Calculated properties

crystal  symmetry  system  method  remark  result  measured
monoclinic Zn₃TeSe₂  No. 9  -  perturbation theory (r2SCAN)  -  electronic permittivity, as AMSET was given it 6.9  -
MgBe7Te8  C2  -  r2SCAN+rVV10  -  net magnetic moment 0.00 μB/atom  -
rhombohedral Dy₆H₈S₅  No. 166  -  DFT-HSE06  4f levels left out  theoretical band gap 1.91 eV  -
orthorhombic Zn₃Ni₄Sc₄Li₃Sb₇  No. 44  -  DFT-HSE06  -  theoretical least direct gap 0.34 eV; density 6.07 g/cm³; energy above competing phases 37 meV/atom  -
orthorhombic PF₃  No. 36  -  r2SCAN+rVV10  -  formation energy -2.52 eV/atom  -
tetragonal Zn₂MgNF₃  No. 123  (112) face  DFT-r2SCAN  may be polar  surface energy 1.25 J/m2  -
monoclinic ZrSc₃N₃  No. 8  -  DFT-PBEsol  -  theoretical band gap 0.00 eV  -
CsZnGaAs2  Pnma  -  HSE06+D3  -  net magnetic moment 0.00 μB/atom  -
vaterite-type DyBO₃  No. 15  -  DFT-r2SCAN  -  bulk modulus 183 GPa  -
cubic AlMg₆LiO₈  No. 225  (100) face  r2SCAN+rVV10  -  surface energy 1.25 J/m2  -
ZnTi₂N MAX phase  -  -  DFT-r2SCAN  -  formation energy -1.14 eV/atom  -
CuAu-type GaInAs₂  -  -  r2SCAN+rVV10  -  bulk modulus 66 GPa  -
MnGaN2  Pna21  -  DFT-HSE06  -  theoretical band gap 0.97 eV  -
tetragonal Y₃Gd₄LaO₈Te₂F₄  No. 99  -  DFT-r2SCAN  -  formation energy -3.72 eV/atom  -
NdN  Fm-3m  -  DFT-r2SCAN  -  bulk modulus 147 GPa  bulk modulus 146 GPa (high-pressure powder X-ray diffraction)
ZrRuSi  P-62m  -  DFT-r2SCAN  -  volume 15.9 Å³/atom  volume 15.78 Å³/atom (diffraction)
Ti2Nb3Al  P-3m1  (10-11) surface  DFT-r2SCAN  -  surface energy 2.22 J/m2  -
tetragonal CdCu₂SiTe₄  No. 82  -  DFT-r2SCAN  -  net magnetic moment 0.00 μB/atom  -
tetragonal BeTc₄W₂  No. 139  -  a learned potential, on a structure that the potential relaxed and DFT didn't  -  volume by a learned potential, on a structure that it relaxed and DFT didn't 13.99 Å³ per atom; formation energy by a learned potential, on a structure that it relaxed and DFT didn't 0.010 eV per atom; energy above rivals by a learned potential, on a structure that it relaxed and DFT didn't 124 meV per atom  -
cubic SnMgSr₂O₆  No. 225  -  DFT-r2SCAN  -  net magnetic moment 0.20 μB/atom  -
rhombohedral K₃C₄S  No. 166  -  r2SCAN+rVV10, for the best-conducting or the mean polarisation  -  energy of the lowest plasmon for the best-conducting or the mean polarisation 1.77 eV  -
cubic AlIn₇P₈  No. 216  -  DFT-HSE06  -  theoretical band gap with spin-orbit coupling 1.67 eV  -
tetragonal Cd₂AsI  No. 122  -  r2SCAN+rVV10  -  net magnetic moment 0.00 μB/atom  -
kyanite (Al₂SiO₅)  -  temperature: 300, mass of: O, mass: 4.0  Boltzmann equation in r2SCAN, with O's mass set to 4  -  share of the lattice thermal conductivity that is tunnelling between modes at 300 K by the Boltzmann equation in r2SCAN, with one element's mass changed 1.14 %; share of the heat-carrying phonons' scattering that is by four-phonon collisions at 300 K by the Boltzmann equation in r2SCAN, with one element's mass changed 2.0 %; free path beyond which half of the heat is carried at 300 K by the Boltzmann equation in r2SCAN, with one element's mass changed 195.7 nm; lattice thermal conductivity along a at 300 K by the Boltzmann equation in r2SCAN, with one element's mass changed 38.67 W/(m K); lattice thermal conductivity along b at 300 K by the Boltzmann equation in r2SCAN, with one element's mass changed 43.93 W/(m K); lattice thermal conductivity along c at 300 K by the Boltzmann equation in r2SCAN, with one element's mass changed 44.07 W/(m K)  -
orthorhombic NiBaO₂  No. 63  (010) face, NM calculation  r2SCAN+U  -  surface energy 0.66 J/m2  -
tetragonal Zn₂IrOs₃Ta₂  No. 123  -  DFT-r2SCAN  -  formation energy -0.28 eV/atom  -
monoclinic ScMnN₂  No. 12  -  DFT-r2SCAN  the magnetic order is undecided  largest atomic moment 3.19 μB; magnetisation 0.00 T  -
rhombohedral MoKO₂  No. 166  temperature: 300, mass of: K, mass: 23.0  Boltzmann equation in r2SCAN+U, with K's mass set to 23  without scattering by spins  mean lattice thermal conductivity at 300 K by the Boltzmann equation in r2SCAN+U, with one element's mass changed 15.71 W/(m K); lattice thermal conductivity in its best direction at 300 K by the Boltzmann equation in r2SCAN+U, with one element's mass changed 20.14 W/(m K); lattice thermal conductivity in its worst direction at 300 K by the Boltzmann equation in r2SCAN+U, with one element's mass changed 6.84 W/(m K); ratio of the best direction's lattice thermal conductivity to the worst's at 300 K by the Boltzmann equation in r2SCAN+U, with one element's mass changed 2.95; mean lattice thermal conductivity with one isotope of each element at 300 K by the Boltzmann equation in r2SCAN+U, with one element's mass changed 16.58 W/(m K); lattice thermal conductivity along a at 300 K by the Boltzmann equation in r2SCAN+U, with one element's mass changed 20.14 W/(m K)  -
cubic BaGe₂Te₃Se₂  No. 227  -  r2SCAN+rVV10  -  net magnetic moment 0.00 μB/atom  -
orthorhombic Bi₁₄O₂₆Te₅Se₂  No. 42  -  r2SCAN+rVV10  -  volume 17.1 Å³/atom  -
tetragonal Cd₂Si₃Se₄S₄  No. 81  -  DFT-r2SCAN  -  volume 25.1 Å³/atom  -
Ga2Se5  P21212  -  r2SCANh  -  static dielectric constant 10.5  -